Task: estimate the GGA-PBEsol result for CsCaCO3F (space group P-6m2).
Answer: VRH shear modulus G 20.70 GPa, VRH-averaged elastic modulus E 54.99 GPa, elastic constant C11 82.26 GPa, elastic constant C12 35.93 GPa and elastic constant C13 39.24 GPa

Task: estimate the PET-OMAD-S (machine-learned potential) result for FeSi (space group Pm-3m) (at 6 GPa).
Answer: B0 269 GPa
In experiments on FeSi (Pm-3m), the bulk modulus is 225 GPa (powder, experimental equation of state to 67 GPa).

Task: estimate the GGA-PBEsol result for Heusler Co2FeSn (space group Fm-3m).
Answer: electronic density of states near the Fermi level (within about 0.2 eV) 1.325 states/eV per atom, ⟨vF⟩ 1.902 10⁵ m/s, degree of spin polarisation around EF -72.89 %, VRH shear modulus G 54.08 GPa, VRH-averaged elastic modulus E 147.4 GPa and elastic constant C11 214.8 GPa

Task: estimate the HSE06+D3(BJ) result for WSTe (space group R3m) (under biaxial strain of +2% in the (0001) plane).
Answer: calculated minimum vertical band gap 1.756 eV

Q: What does r2SCAN+rVV10 give for NiAl3 (space group C2/m) (+2% uniaxial strain along [100])?
A: The electronic density of states near the Fermi level (within about 0.2 eV) is 0.449 states/eV per atom and the ⟨vF⟩ is 6.927 10⁵ m/s.

Task: estimate the r2SCAN+rVV10 result for Rb2CrH5 (space group P4/mmm) (remark: not the ground state).
Answer: volume per atom 17.7 Å3/atom

Q: What does GGA-PBEsol give for CdBe3S3Se (space group Pmm2)?
A: The electron effective mass m* is 0.38 m₀.

Q: What does HSE give for Pd3InC (space group Pm-3m)?
A: The electronic density of states near the Fermi level (within about 0.2 eV) is 0.280 states/eV per atom.

Q: What does r²SCAN give for FeMn3Al2 (space group P4/mmm) (remark: doubtful: two programs disagree under PBEsol)?
A: The degree of spin polarisation around EF is -31.75 %.

Q: What does r2SCAN+D3(BJ) give for ZnAsI (space group Cmcm) (remark: doubtful: the gap is so narrow that the bands may be crossed or inverted)?
A: The calculated minimum vertical band gap is 0.123 eV.

Q: What does DFT-LDA give for InGa4AlP6 (space group P3m1)?
A: The ΔHf is -0.38 eV per atom.

Q: What does GGA-PBEsol give for cooperite (PtS) (sheared by +0.75% between the [110] and [001] axes) (remark: without LO-TO splitting)?
A: The highest-frequency Γ mode without LO–TO splitting is 477 cm⁻¹.

Q: What does r2SCAN+SOC give for YTiInAl (space group P4mm) (remark: not the ground state)?
A: The magnetic moment is 0.26 Bohr magnetons per atom.

Task: estimate the BEEF-vdW result for Ca3MgO4 (space group Cmmm) (uniaxial [001] strain of +1.6%).
Answer: strain energy 1.672 meV atom⁻¹ and stress along the uniaxial loading direction (positive for tension) 2.695 GPa

Q: What does GGA-PBEsol give for AgCu2PS4 (space group Pmn21) (under biaxial strain of -0.8% in the (001) plane)?
A: The lowest optical phonon frequency at Γ (imaginary shown as negative) is 41.03 cm⁻¹.

Task: estimate the GGA-PBEsol result for Mg3Zn3S4Se2 (space group P3m1) (at the lattice parameters of Cd3Zn3S4Se2).
Answer: calculated minimum vertical band gap 1.527 eV